Task: estimate the DFT-r2SCAN result for cubic KNa2Sb in Fm-3m.
Answer: minimum direct band gap in r2SCAN (starting point of the model) 1.52 eV
Measurements on it find a band gap of 1.0 eV.

Q: What does DFT-r2SCAN give for BaSi2 in R-3m?
A: The formation energy per atom is -0.29 eV/atom.
In the lab, BaSi2 (Pnma) shows a formation enthalpy of -36.6 kcal/mol (298 K).

Q: What does PBEsol, Reuss's bound at 300 K give for Nb3Ga2 in P4/mbm?
A: The PBEsol Reuss bulk modulus K_R at 300 K is 177 GPa.

Task: estimate the the Wannier-Mott model (on r2SCAN's masses and permittivity) result for rhombohedral CsPbF3 in R3c.
Answer: exciton binding energy E_b (Wannier–Mott model) 0.573 eV and exciton Bohr radius (Wannier-Mott model) 4.4 Å

Q: What does DD-RSH-CAM with spin-orbit coupling give for monoclinic MoO3·H2O in P21?
A: The theoretical minimum direct energy gap less the fundamental gap with the dielectric-dependent range-separated hybrid DD-RSH-CAM is 0.02 eV.

Q: What does r2SCAN+D4 give for tetragonal LaOI in P4/nmm?
A: The average volume per atom is 26.8 Å3/atom.
Experimentally, LaOI (P4/nmm) has a volume of 26.12 Å³/atom (diffraction).

Q: What does r2SCAN+rVV10, from the Fermi surface give for tetragonal ThAsTe in I4/mmm?
A: The ⟨ω_p⟩ is 3.81 eV.

Q: What does r2SCAN+rVV10 give for monoclinic Tl3BiAu2Te4 in C2/m?
A: The ρ_calc is 9.33 g/cc and the cohesion energy is 2.92 eV/atom.

Q: What does G0W0@r2SCAN (with r2SCAN's spin-orbit coupling added) give for rhombohedral LiScSe2 in R-3m?
A: The theoretical minimum direct band gap (G0W0+SOC) is 3.42 eV and the theoretical direct QP gap minus fundamental QP gap (G_0W_0, SOC included) is 0.96 eV.

Task: estimate the derived from HSE06 and from r2SCAN's bands with HSE06's correction to the gap (with spin-orbit coupling) result for orthorhombic CuAlSeS in Pmm2 (temperature: 300, carriers: holes, doping: 19).
Answer: theoretical band gap including spin-orbit coupling 2.19 eV

Q: What does r2SCAN+rVV10 give for HgNbS2 in Pmc21?
A: The lowest of the three principal plasma energies is 1.13 eV, the solar-weighted absorptance of a planar surface is 61 %, the plasmonic FOM (−Re ε/Im ε) at 633 nm is 0.00 and the R at 633 nm is 21 %.

Q: What does DFT-r2SCAN give for orthorhombic Rh2Se3 in Pbcn?
A: The average volume per atom is 18.3 Å3/atom.